1. tetragonal Sc4 Si1 Te3 (space group I4/mmm, No. 139): DFT (PBEsol) formation energy per atom -1.1 eV atom⁻¹
2. cubic In4 Pd3 Pt1 (space group Im3̄m, No. 229): hybrid DFT (HSE06) formation energy per atom -0.7 eV atom⁻¹
3. trigonal Ag1 Au1 Co1 Sn2 (space group P3m1, No. 156), (112̄0) surface, slab thickness = 6.5 Å: HSE03 N(E) within ~0.2 eV of E_F 0.380 states/eV per atom, spin polarization P close to the Fermi level -8.92 %, maximum local spin moment 1.966 μ_B
4. orthorhombic As6 Ga7 In1 P2 (space group Cmm2, No. 35), point defect As_Ga⁰ (site 1 of 5), relative to the pure elements, supercell of 32 atoms: DFT (PBEsol) formation energy 2.1 eV
5. tetragonal Al1 I4 Na1 (space group I4̄, No. 82): HISS+SOC CBM effective mass 0.42 m_e
6. cubic Au1 Ga1 Zr1 (space group F4̄3m, No. 216): DFT (PBEsol) polycrystalline longitudinal sound velocity 4.510 km/s, shear sound speed (polycrystalline) 2.308 km/s, Debye temperature from elastic wave velocities 283.2 K
7. WVO4 (space group Pmn21): PBEsol+DMFT largest lasting magnetic moment of any d shell in the paramagnetic regime 1.823 μ_B, maximum equal-time d-shell moment 2.170 μ_B
8. SrSiO3 (space group Pm-3m), H substituting for O, 1 in 24: DFT-LDA calculated maximum bandgap in the neighbourhood of the Fermi energy 2.212 eV, calculated highest occupied to lowest unoccupied eigenvalue gap 0.000 eV
9. rhombohedral Ca2 Pt1 Rh3 (space group R3̄m, No. 166), point defect Ag_Rh, 1 of 12 replaced: hybrid DFT (HSE06) (remark: doubtful: it includes the strain energy of another functional's geometry) substitution energy E_sub 0.3 eV
10. monazite-type BiPO₄, point defect Si_P, 1 of 4 replaced: r2SCAN+rVV10 calculated maximum bandgap in the neighbourhood of the Fermi energy 4.333 eV, calculated highest occupied to lowest unoccupied eigenvalue gap 0.000 eV [experimental value: undoped BiPO4 (P21/c): band gap 3.92 eV (powder, diffuse reflectance)]
11. KHBr2 (space group P63/mmc), (11-20) surface, 12.8 Å film: HSEsol electron affinity χ 1.6 eV
12. tetragonal Pb1 Yb1 (space group P4/mmm, No. 123): HISS calculated bandgap 0.0 eV
13. orthorhombic Lu2 O5 Zr1 (space group Cmcm, No. 63): DFT (PBEsol) shear sound speed (polycrystalline) 2.746 km/s, Debye temperature from elastic wave velocities 374.3 K
14. tetragonal Ba2 Cu1 O6 W1 (space group I4/mmm, No. 139): hybrid DFT (HSE06) (remark: doubtful: a hybrid seldom loses a moment, so this one has probably kept a false state from its start) calculated maximum bandgap in the neighbourhood of the Fermi energy 2.039 eV, calculated highest occupied to lowest unoccupied eigenvalue gap 0.000 eV, maximum local spin moment 0.000 μ_B
15. tetragonal Ba1 Bi1 Cu1 (space group I4₁md, No. 109), (110) surface, slab thickness = 6.6 Å: DFT-LDA electron affinity χ 2.7 eV
16. rhombohedral Al1 Ca1 Cu2 (space group R3̄m, No. 166), (112̄0) surface, slab thickness = 12.6 Å: SOGGA N(E) within ~0.2 eV of E_F 0.580 states/eV per atom
17. tetragonal Pt1 Ru1 W2 (space group I4/mmm, No. 139), (100) surface, slab thickness = 5.8 Å: DFT (r2SCAN) mean nearest-neighbour (NN) spacing 2.692 Å, slab thickness between the outermost nuclei 3.750 Å, smallest interatomic separation 2.681 Å
18. KScSeTe (space group R3m), (11-20) surface, 8.2 Å film: DFT (r2SCAN) IP 4.7 eV
19. Cu2 Mg3 Rh1, thin film exposing the (110) face, ~9 Å thick, outermost Mg replaced by In: DFT (PBEsol) vacuum work function 4.5 eV
20. Ga1 Pd2 Sr2, thin film exposing the (100) face, thickness t ≈ 10 Å (ordered-cell indices): DFT (r2SCAN) N(E) within ~0.2 eV of E_F 0.486 states/eV per atom
21. In3PAs2 (space group Imm2), (100) surface, 8.5 Å film: DFT (PBEsol) E_surf 0.6 J/m^2
22. hexagonal Co₃N, point defect C_N, 1 of 6 replaced: DFT (r2SCAN) N(E) within ~0.4 eV of E_F 1.035 states/eV per atom, spin polarization P close to the Fermi level -68.86 %, total spin moment per cell 22.79 μ_B, maximum local spin moment 1.354 μ_B
23. tetragonal Nb1 Pd1 Pt1 Rh1 (space group I4̄m2, No. 119), point defect V_Rh⁰, supercell size: 32 atoms: mTASK N(E) within ~0.4 eV of E_F 0.568 states/eV per atom
24. orthorhombic Cd2 F5 K1 (space group Immm, No. 71), point defect Hᵢ⁰, relative to the pure elements, supercell of 32 atoms: SevenNet-0+D3(BJ) (machine-learned potential) formation energy -0.3 eV